Computed values

compound & symmetry & system & functional & remark & result & experimental value \\
\hline
VW$_{3}$Se$_{8}$ & Pmm2 & - & r²SCAN+D3(BJ) & - & formation energy per atom -0.6 eV/atom & - \\
LaAu$_{2}$Li$_{2}$ & I4/mmm & biaxial ε$_{∥}$ = +1.6%, (001) plane & DFT-r2SCAN & - & lattice strain perpendicular to the (001) planes -1.510 % & - \\
thortveitite-type manganese(II) pyroarsenate & - & spin-restricted & M11 & doubtful & calculated energy band gap 3.7 eV & - \\
AgCoS$_{2}$ & P6$_{3}$/mmc & - & DFT-PBEsol & - & median of the optical transition energies 2.159 eV & - \\
CH3SiNO & Pnma & -1% biaxial strain in the (001) plane & rVV10 & - & calculated energy band gap 5.4 eV & - \\
Mo8Pd & I4/mmm & - & DFT-r2SCAN & - & formation energy per atom 0.1 eV/atom & - \\
Nb$_{2}$TaMoSe$_{8}$ & Pmm2 & - & r²SCAN+D3(BJ) & - & electronic DOS in a window of about ±0.4 eV centered on the Fermi energy 0.581 states/eV per atom & - \\
Ga$_{4}$AlBP$_{6}$ & P3m1 & - & DFT-PBEsol & - & formation energy per atom -0.3 eV/atom & - \\
Al$_{6}$As$_{5}$Sb & Pm & - & DFT-HSE06 & doubtful & effective mass of electrons 0.30 m_0 & - \\
C18H16O4S2 & P21/c & - & DFT (LDA) & - & hole conductivity effective mass (directional harmonic mean) 2.691 m_0 & - \\
delafossite ScCuO$_{2}$ & R$\bar{3}$m & biaxial ε$_{∥}$ = +3%, (0001) plane & B1WC & - & calculated energy band gap 3.6 eV & unstrained ScCuO2 (3-layer polytype, R-3m): optical gap = 3.88 eV (powder, UV-vis absorption spectra) \\
thiourea phase V (CH$_{4}$N$_{2}$S) & - & at 3 gigapascals & rVV10 & - & wavenumber of the lowest-lying optical phonon at the Brillouin zone centre (negative if imaginary) 33.37 1/cm & - \\
Rb$_{3}$FeH$_{6}$ & Fm$\bar{3}$m & - & DFT (LDA) & - & Voigt–Reuss–Hill shear modulus 16.86 GPa; E$_{Hill}$ 41.93 GPa; second-order elastic constant C$_{11}$ 58.48 GPa; second-order elastic constant C$_{12}$ 11.58 GPa; second-order elastic constant C$_{44}$ 13.49 GPa; highest spin magnetic moment among all atomic sites 1.026 μB & - \\
Hg$_{7}$Cu & Fmmm & - & DFT-HSE06 & - & electronic DOS in a window of about ±0.2 eV centered on the Fermi energy 0.355 states/eV per atom & - \\
Nb$_{8}$Cr & I4/mmm & - & PET-OMat-S (machine-learned potential) & - & second-order elastic constant C$_{11}$ 235.2 GPa; second-order elastic constant C$_{12}$ 143.3 GPa; second-order elastic constant C$_{13}$ 144.6 GPa; second-order elastic constant C$_{33}$ 239.5 GPa; second-order elastic constant C$_{44}$ -2.94 GPa & - \\
Cs$_{5}$AuO$_{2}$Te & P4/mmm & -1.5% uniaxial deformation along [001] & DFT-r2SCAN & doubtful & hole conductivity effective mass (directional harmonic mean) 1.848 m_0 & - \\
211 MAX phase vanadium aluminum carbide & - & biaxial ε$_{∥}$ = +1.5%, (10$\bar{1}$0) plane & SevenNet-l3i5 (machine-learned potential) & - & strain energy 4.136 meV/atom; average in-plane normal stress (+ tensile, − compressive) 3.599 GPa & - \\
Rn & Im$\bar{3}$m & - & DFT (LDA) & - & V/N 56 A^3/atom & - \\
tetragonal Ba2 Fe1 Mo1 O6 & P4/mmm & - & PBEsol+SOC & - & net spin moment 0.4 μB/atom & Ba2 Fe1 Mo1 O6 (Fm-3m): saturation moment per atom = 0.37 μB (polycrystal, 8 K, SQUID magnetometry) \\
CaIr$_{2}$Pb$_{7}$ & I4/mmm & - & PET-OMat-S (machine-learned potential) & - & formation energy per atom 0.0 eV/atom & - \\
Zr$_{6}$NiBi$_{2}$ & P$\bar{6}$2m & - & PET-OMat-S (machine-learned potential) & - & V/N 22 A^3/atom & - \\
CoNiAg & P3m1 & - & DFT-r2SCAN & - & electronic DOS in a window of about ±0.2 eV centered on the Fermi energy 1.010 states/eV per atom; mean Fermi speed 3.072 10⁵ m/s; spin polarization near E$_{F}$ -72.86 %; highest spin magnetic moment among all atomic sites 1.968 μB & - \\
α-lead(IV) oxide & - & - & DFT-r2SCAN & - & V/N 14 A^3/atom & volume = 13.49 Å³/atom (diffraction) \\
TlNa2AgO2 & I4/mmm & - & DFT-HSE06 & - & calculated energy band gap 0.0 eV & - \\
Pd4NiCuSn2 & Pmmm & - & HISS & - & calculated energy band gap 0.0 eV & - \\
RhNi2Cu2Al5 & P4mm & -0.5% biaxial strain in the (001) plane & r²SCAN+SOC & - & V/N 12 A^3/atom & - \\
TaMoIr$_{2}$Co$_{4}$ & Cmmm & [001] axis strained by +1.5%, remaining dimensions unchanged & DFT-PBEsol & - & electronic DOS in a window of about ±0.2 eV centered on the Fermi energy 0.796 states/eV per atom; spin polarization near E$_{F}$ 10.09 %; highest spin magnetic moment among all atomic sites 0.279 μB; strain energy 3.815 meV/atom; longitudinal stress in uniaxial tension (+) or compression (−) 6.712 GPa & - \\
AuCuCl$_{6}$ & R$\bar{3}$ & - & DFT-PBEsol & - & formation energy per atom -0.3 eV/atom & - \\
NbIrCoCu & F$\bar{4}$3m & - & vdW-DF-cx & - & V/N 13 A^3/atom & - \\
NiAg$_{2}$Cu$_{4}$ & R3m & at 5 gigapascals & EAM (force field) & - & V/N 13 A^3/atom & - \\
ordered Cu$_{2}$In$_{0.5}$Al$_{0.5}$ & C2/m & - & DFT-PBEsol & without LO-TO splitting & ω$_{max}$(Γ) 292 1/cm & - \\
NaTiSe$_{4}$ & P2$_{1}$/c & ε$_{biax}$ = +3% in the (010) plane, all other strains zero & DFT-HSE06 & - & avg. NN distance r$_{NN}$ 2.487 Å; shortest bond length from Na to its first coordination sphere 3.005 Å; d$_{max}$ from Na to its first coordination shell 3.786 Å & - \\